Simulation summary

Formula, Space group, System, measured, Theory, Remark, Result
Ir3Al, Pm-3m, -, -, MACE-MPA-0 (machine-learned potential), -, atomic volume 14.4 Å³/atom
Zn2Sn3O8, P63mc, -3% biaxial strain in the (0001) plane, -, rigid-ion Morse (force field), -, energy difference ΔE with respect to the unstrained lattice 23.53 meV/atom; average in-plane stress (tensile positive) -10.72 GPa
KScHf2O6, Amm2, -, -, revPBE, -, atomic volume 14.3 Å³/atom
Cs4Au6S5, P31m, -, "a = 10.243 Å (single crystal, single-crystal X-ray diffraction)", DFT (PBEsol), -, lattice parameter along the a axis 10.21 angstrom; c-axis lattice parameter 5.318 angstrom; mass density 6.476 g/cm^3; mean nearest-neighbor separation 2.620 angstrom; distance from cesium to the closest atom in its first coordination shell 3.489 angstrom; longest Cs–X distance (X = first-shell neighbor) 4.441 angstrom
simple cubic Ge, Pm-3m, -, Ge (Fd-3m): volume 22.63 Å³/atom (diffraction), r2SCAN meta-GGA, -, atomic volume 19.3 Å³/atom
ThGeSe, I4/mmm, -, -, PET-OMat-S (machine-learned potential), -, atomic volume 24.4 Å³/atom
high-temperature clinoenstatite (MgSiO3), C2/c, "+3% biaxial strain in the (001) plane, other dimensions held", "unstrained MgSiO3 (enstatite, Pbca): band gap 8.8 eV (300 K, normal-incidence specular reflectance)", PW91, -, calculated direct band gap 4.543 eV
InTaO4, P-4m2, -, InTaO4 (P2/c): volume 11.98 Å³/atom (diffraction), DFT (PBE), -, atomic volume 11.6 Å³/atom
ScAlO3, R3c, at 5 GPa, "ScAlO3 (Pnma) at ambient pressure: volume 9.30 Å³/atom (283 K, diffraction)", DFT (PBEsol), -, atomic volume 9.6 Å³/atom
Al4P3As, P-4m2, -, -, LDA+SOC, -, conduction-band effective mass 0.31 m_e
ZrN, P63/mmc, -, -, PET-MAD-S 1.6 (machine-learned potential), -, elastic stiffness coefficient c44 140.8 GPa
Ta5NbC6, Pmmm, -1.5% biaxial strain in the (001) plane, -, DFT (PBE), -, longest C–X distance (X = first-shell neighbor) 2.244 angstrom; out-of-plane strain normal to (001) 0.879 %
MgLaLuO4, I4mm, -, -, DFT (PBEsol), doubtful, directionally averaged hole effective mass (harmonic mean) 1.496 m_e
SrCa2F6, I4/mmm, -1% biaxial strain in the (001) plane, -, PBE0, -, calculated band gap 9.73 eV
SiGe, P3m1, -, -, DFT (PBE), -, lowest zone-center optical phonon frequency (negative if imaginary) 61.62 cm^-1
SnGe2N4, Imma, +1.5% biaxial strain in the (001) plane, -, HSE06@PBE, -, calculated direct band gap 1.275 eV
CSi3, R3, -, -, r2SCAN+rVV10, doubtful: it includes the strain energy of another functional's geometry, E_form 0.22 eV atom⁻¹
Zr3TiN4, I4/mmm, -, -, DFT-LDA, doubtful: it includes the strain energy of another functional's geometry, E_form -2.12 eV atom⁻¹
wolframite-type InVO4, P2/c, -, -, DFT (PBEsol), -, low-frequency dielectric constant 31.5
ScIn2AlO6, R3, +1% uniaxial strain along [0001], -, DFT (PBE), -, conduction-band effective mass 0.31 m_e
layered perovskite K2MnF4, -, -, -, r2SCAN+rVV10, doubtful: it includes the strain energy of another functional's geometry, E_form -3.04 eV atom⁻¹
HgZnSiSe4, I-4, -, -, PW91, -, E_form -0.46 eV atom⁻¹
W3GeSi5, Imm2, -, -, DFT (PBEsol), doubtful, D(E) averaged from about 0.2 eV below to about 0.2 eV above EF 0.110 states/eV per atom
Fe4Co3Ni, I4/mmm, -, -, DFT (PBE), -, calculated band gap 0.00 eV